Q: What does PET-MAD-S 1.6 (machine-learned potential) give for titanium silicide (TiSi) [Cmmm] (+0.8% uniaxial deformation along [001])?
A: The mean atomic volume is 15 A^3/atom.

Task: estimate the DFT-r2SCAN result for As4C2Nb3Ta3 [P-3m1].
Answer: mean atomic volume 16 A^3/atom

Q: What does WC give for N2Nb4O [P-6m2]?
A: The mean atomic volume is 13 A^3/atom.

Q: What does DFT-PBEsol give for Sc [Im-3m]?
A: The mean atomic volume is 24 A^3/atom.
Measurements on Sc (P63/mmc) find a volume of 25.00 Å³/atom (diffraction).

Q: What does DFT-r2SCAN give for chalcopyrite InLiSe2?
A: The mean atomic volume is 26 A^3/atom.

Q: What does WC give for hafnium niobium nitride (HfNb2N3) [P2/m]?
A: The mean atomic volume is 11 A^3/atom.

Q: What does PBE+rVV10L give for potassium magnesium scandium nitride (KMgScN2) [P-4m2] (+0.8% uniaxial deformation along [001])?
A: The mean atomic volume is 19 A^3/atom.

Task: estimate the PBE+D3(BJ) result for tetragonal GeS2 [I-42d].
Answer: mean atomic volume 23 A^3/atom
Measurements on it find a volume of 22.88 Å³/atom (diffraction).

Task: estimate the DFT-PBEsol result for ClLi4P [R-3m] (ε_biax = +1% in the (0001) plane).
Answer: mean atomic volume 18 A^3/atom

Q: What does SevenNet-0 (machine-learned potential) give for Ge2PbSi [P3m1]?
A: The mean atomic volume is 28 A^3/atom.

Task: estimate the DFT (LDA) result for Sn2ZnO3 [P4/nmm].
Answer: mean atomic volume 16 A^3/atom

Q: What does SevenNet-0 (machine-learned potential) give for Ca2CoVO6 [P4/mmm]?
A: The mean atomic volume is 11 A^3/atom.

Task: estimate the EAM (force field) result for fluorite-type Al2Cu (ε_biax = -3% in the (001) plane).
Answer: mean atomic volume 15 A^3/atom
Experiment gives unstrained Al2Cu (I4/mcm) a volume of 14.96 Å³/atom (diffraction).

Q: What does PET-OMat-S (machine-learned potential) give for Sc2GaBi3 intermetallic [P-6m2]?
A: The mean atomic volume is 29 A^3/atom.

Q: What does PW91 give for SnSiO4 [Cmmm] (-0.5% biaxial strain in the (001) plane)?
A: The mean atomic volume is 10 A^3/atom.

Q: What does optB88-vdW give for AlAs4In5P2 [Pmm2]?
A: The mean atomic volume is 28 A^3/atom.

Task: estimate the DFT (LDA) result for Ge2Pb2Se3Te3 [Cm].
Answer: mean atomic volume 26 A^3/atom

Task: estimate the revTPSS result for rocksalt AsIn [Fm-3m].
Answer: mean atomic volume 23 A^3/atom
In the lab, AsIn (F-43m) shows a volume of 27.79 Å³/atom (diffraction).

Task: estimate the DFT-PBEsol result for tin cadmium sulfide (Sn2CdS3) [P-3m1].
Answer: mean atomic volume 22 A^3/atom

Task: estimate the PET-OMat-S (machine-learned potential) result for potassium platinum carbide (K2PtC2) [P-3m1].
Answer: mean atomic volume 25 A^3/atom

Q: What does rev-vdW-DF2 give for GeBiSb3S7 [P3m1]?
A: The mean atomic volume is 24 A^3/atom.

Task: estimate the PET-OMat-S (machine-learned potential) result for hafnium tantalum niobium nitride (HfTaNbN3) [P21/m].
Answer: mean atomic volume 11 A^3/atom

Task: estimate the DFT-PBEsol result for rocksalt BP.
Answer: mean atomic volume 10 A^3/atom
In the lab, BP (F-43m) shows a volume of 11.77 Å³/atom (diffraction).

Task: estimate the PET-MAD-S 1.6 (machine-learned potential) result for TaNbMoSi6 [P2] (-1% uniaxial strain along [001]).
Answer: mean atomic volume 14 A^3/atom